Formula; Symmetry; System; Functional; Remark; Result; expt.
YSc₃B₈ (yttrium scandium boride); P6/mmm; -; GGA-PBEsol; -; density of states within about 0.4 eV of the Fermi energy 0.302 states/eV per atom; -
Ti2CGe MAX phase; P63/mmc; V substituting for Ti, 1 in 16; GGA-PBE; doubtful; energy of substitution 0.71 eV; -
chalcopyrite silver gallium telluride; -; -; PBE0; -; calculated band gap 1.75 eV; band gap 1.32 eV (chalcopyrite, 298 K, direct)
BaCaW2O8; I-4; -; r²SCAN; -; bulk elastic modulus 71 GPa; -
NbWS₂Se₂; P-6m2; Br_Se defect, Br doping level: 12.5%; PBE+D3(BJ); -; "a 3.274 angstrom; lattice constant c 12.43 angstrom; doped-site bond distance d_avg, averaged over the 3 nearest neighbours 2.644 angstrom; change in average atomic volume 0.418 %"; -
iron(III) tantalate (001) surface; P2₁/c; film 5.1 angstroms in thickness; r²SCAN; not the ground state; valence band maximum below the vacuum level 6.65 eV; -
Nb2MoReS8; Pmm2; -; rev-vdW-DF2; -; density of states within about 0.4 eV of the Fermi energy 0.523 states/eV per atom; -
MoReS4; Pm; sheet, 1 layer; r2SCAN+rVV10; -; E_vac − EF 4.64 eV; -
ordered GaSe₀.₇₅S₀.₂₅; P3m1; I_Se defect (site 1 of 3), 1 in every 12 substituted; PBE+D3(BJ); doubtful: the moment doesn't fit the electron count, so bands are partly filled on this k-mesh; "M_tot per cell 0.688 μ_B; max. atomic spin moment ms 0.034 μ_B"; -
tetragonal PbTiO3; P4mm; -; GGA-PBE; -; "a 3.842 angstrom; lattice constant c 4.759 angstrom; mass density 7.163 g/cm3; mean nearest-neighbour (NN) spacing 1.993 angstrom; mean nearest-neighbour distance of Ti 1.747 angstrom"; a = 3.902, c = 4.156 Å (tetragonal perovskite, single crystal, 298 K, neutron diffraction), density 7.9 g/cm³ (single crystal)
CoNi intermetallic; Fd-3m; (001)-oriented surface, film 5.2 angstroms in thickness; GGA-PBEsol; -; E_vac − EF 4.96 eV; -
diniobium carbide; -; film, in (10-10) orientation,, roughly 11 Å in thickness, outermost Nb sites occupied by Ti; DFT-LDA; -; magnetic moment per atom 0.10 Bohr magnetons per atom; -
Cs2AgYBr6; Fm-3m; neutral Br vacancy, 30-atom cell, from the pure elements; GGA-PBEsol; -; formation enthalpy 3.48 eV; -
Cu3Sn; P63/mmc; -; r2SCAN+SOC; doubtful; density of states within about 0.2 eV of the Fermi energy 0.281 states/eV per atom; -
ordered Hf₀.₂₅Zr₀.₇₅Se₂; P-3m1; 2D sheet, 1-layer slab; PBE0@PBE; -; calculated band gap 1.92 eV; -
TaMoN (tantalum molybdenum nitride); P4/nmm; (100)-oriented surface, film 7.7 angstroms in thickness; WC; doubtful: it includes the strain energy of another functional's geometry; surface energy per unit area 3.47 J m⁻²; -
ZrSnGe2O8; P-1; -; GGA-PBE; -; volume 10.4 Å³ per atom; -
TlInS2-II; R-3m; neutral Cu interstitial, 28-atom cell, from the pure elements; GGA-PBE; doubtful: it includes the strain energy of another functional's geometry; formation enthalpy 1.76 eV; -
GeZrO₄ (100) surface; Cmmm; film 9.9 angstroms in thickness; rigid-ion Morse (force field); -; surface energy per unit area 2.33 J m⁻²; -
gallium arsenide; I-4m2; Cd_Ga defect, doped at 1 in 16, biaxially strained by -3% in the (001) plane; SevenNet-l3i5 (machine-learned potential); -; energy of substitution 0.70 eV; -
alpha-quartz germanium dioxide (0001) surface; P3₂21; film 9.6 angstroms in thickness; GGA-PBE; -; valence band maximum below the vacuum level 8.26 eV; -
ZnSiS₃ (010) surface; Cc; film 16.7 angstroms in thickness; GGA-PBE; -; valence band maximum below the vacuum level 5.99 eV; -
ordered W₀.₅Mo₀.₅Te₂; Pmn2₁; 2D sheet, 1-layer slab; SevenNet-0 (machine-learned potential); doubtful: it includes the strain energy of another functional's geometry; heat of formation -0.27 eV per atom; -
scheelite-type NaO₄I (001) surface; -; film 5.9 angstroms in thickness; r²SCAN; -; electron affinity χ 5.53 eV; -
Ta2CS; R-3m; (11-20) surface, 8.1 Å film; GGA-PBEsol; -; E_vac − EF 4.13 eV; -
PbSiGe₂ (11-20) surface; R3m; film 6.3 angstroms in thickness; GGA-PBEsol; -; "mean nearest-neighbour (NN) spacing 2.525 angstrom; slab thickness between the outermost nuclei 5.118 angstrom; smallest interatomic separation 2.431 angstrom"; -
SrCeO3; P3m1; (11-20) surface, 3.9 Å film; HSE; -; calculated band gap 3.75 eV; -
zinc-blende Sn₀.₅Ge₀.₅; -; In_Sn defect, 1 in every 16 substituted; DFT-LDA; doubtful: it includes the strain energy of another functional's geometry; energy of substitution 0.22 eV; -
ordered CuAl₀.₅Ga₀.₅O₂; P-3m1; -; PBE+D3(BJ); -; calculated band gap 1.25 eV; CuAl0.5Ga0.5O2 (alloy, R-3m): band gap 2.84 eV (optical absorption)
BiSb3Se4Te2; -; neutral Sb vacancy (site 1 of 3) in a sheet, 20-atom cell, from the pure elements; MACE-MPA-0 (machine-learned potential); -; formation enthalpy 1.35 eV; -
CdZn₂Te₃ (cadmium zinc telluride); P3m1; -; AM05; -; "calculated largest energy gap near the Fermi level 0.928 eV; calculated electronic gap between occupied and empty levels 0.928 eV"; -
high-temperature clinoenstatite (magnesium metasilicate); -; (001)-oriented surface, film 9.8 angstroms in thickness; HSE06@PBE; -; calculated band gap 4.88 eV; bulk MgSiO3 (enstatite, Pbca): band gap 8.8 eV (300 K, normal-incidence specular reflectance)